Simulation summary

Sc4InN5 (I4/m, tetragonal) by DFT (PBEsol) → volume 11.4 Å³/atom
Ga2AlN2As (P3m1, trigonal) by revTPSS → volume 14.4 Å³/atom
Eu3GaAl2Si3 (P63/mmc, hexagonal) by PBE+U → volume 23.7 Å³/atom
HfZr5N6 (Cm, monoclinic), -2.4% (001) biaxial strain by DFT (PBEsol) → volume 11.4 Å³/atom
Sn3Si3N8 (P-6, hexagonal) by r2SCAN meta-GGA → volume 13.1 Å³/atom
GeSi5N8 (Pm, monoclinic), -1.6% (010) biaxial strain by GFN1-xTB (tight binding) → volume 11.3 Å³/atom
Al4P2AsSb (Pmm2, orthorhombic), under uniaxial strain of +3% in the [001] direction by SevenNet-0 (machine-learned potential) → volume 23.4 Å³/atom
PtSeTe (P3m1, trigonal), under uniaxial strain of -1.2% in the [11-20] direction by MACE-MPA-0 (machine-learned potential) (remark: doubtful: it relaxed to a cell whose proportions differ from the given one's by over 8%) → volume 23.9 Å³/atom
Ga3AlN2P2 (P3m1, trigonal), +1% (11-20) biaxial strain by PET-OMat-S (machine-learned potential) → volume 16.2 Å³/atom
PbGeBiAs (R3m, rhombohedral) by DFT-LDA → volume 27.8 Å³/atom
YAlO3 (R32), +2% biaxial strain in the (0001) plane by MACE-MPA-0 (machine-learned potential) → volume 12.0 Å³/atom; vs lab value: unstrained YAlO3 (P63/mmc): volume 12.34 Å³/atom (diffraction)
Cu2Se (Pn-3m, cubic), pressurized to 1.5 GPa by DFT (PBE) → volume 23.5 Å³/atom; vs lab value: Cu2Se (F-43m) at ambient pressure: volume 16.60 Å³/atom (diffraction)
rutile GeO2 (P42/mnm, tetragonal), pressurized to 2.5 GPa by rVV10 → volume 9.7 Å³/atom; vs lab value: GeO2 (P42/mnm) at ambient pressure: volume 9.26 Å³/atom (diffraction)
Bi4TeSe3 (R-3m), +2% biaxial strain in the (0001) plane by GFN1-xTB (tight binding) (remark: doubtful: it relaxed to a cell whose proportions differ from the given one's by over 8%) → volume 25.8 Å³/atom
HfTiO4 (I-4m2) by PBE+U → volume 13.2 Å³/atom
Co2NiSi6 (I4/mmm, tetragonal), -1.2% (001) biaxial strain by DFT (PBE) → volume 12.8 Å³/atom
Ga2AlBN4 (Pm), -3% biaxial strain in the (001) plane by DFT-LDA → volume 9.0 Å³/atom
rock-salt SrO (Fm-3m, cubic), under uniaxial strain of -1% in the [001] direction by rigid-ion Morse (force field) → volume 16.9 Å³/atom; vs lab value: unstrained SrO (Fm-3m): volume 17.19 Å³/atom (298 K, diffraction)
Sb (Pm-3m), at 1.5 GPa by DFT (PBEsol) → volume 28.2 Å³/atom; vs lab value: Sb (Pm-3m) at ambient pressure: volume 31.55 Å³/atom (diffraction)
Hf2TiVN4 (Cmmm, orthorhombic), +1% (001) biaxial strain by SCAN (remark: doubtful) → volume 10.7 Å³/atom
In2GaAlO6 (R3, rhombohedral), +1% (11-20) biaxial strain by DFT (PBEsol) → volume 11.0 Å³/atom
SbNbAs2Cl2 (P-6m2, hexagonal) by PBE+D3(BJ) → volume 21.1 Å³/atom
MgO (Fm-3m) by r2SCAN meta-GGA (remark: doubtful) → volume 9.2 Å³/atom; vs lab value: volume 9.33 Å³/atom (diffraction)
GeSiO4 (Cm), -3% biaxial strain in the (100) plane by PET-MAD-S 1.6 (machine-learned potential) → volume 17.8 Å³/atom
InBPAs (P3m1, trigonal) by DFT-LDA → volume 18.5 Å³/atom
Ru (P63/mmc, hexagonal) by vdW-DF-cx → volume 13.5 Å³/atom
Cd2SSe (R-3m, rhombohedral) by DFT (PBE) → volume 22.3 Å³/atom
SnSi2Ge3 (C222, orthorhombic), -1% (001) biaxial strain by DFT (PBEsol) → volume 23.3 Å³/atom
SnGe3O8 (Pmmm, orthorhombic), +3% (001) biaxial strain by rigid-ion Morse (force field) → volume 10.5 Å³/atom
NbFe3 (Fm-3m, cubic) by SevenNet-l3i5 (machine-learned potential) → volume 12.9 Å³/atom
In3AlP4 (R3m, rhombohedral), +2% (0001) biaxial strain by PET-OMAD-S (machine-learned potential) → volume 24.8 Å³/atom
Fe2Co3Pt3 (P4mm, tetragonal), under uniaxial strain of +0.5% in the [100] direction by PET-OMat-S (machine-learned potential) → volume 13.0 Å³/atom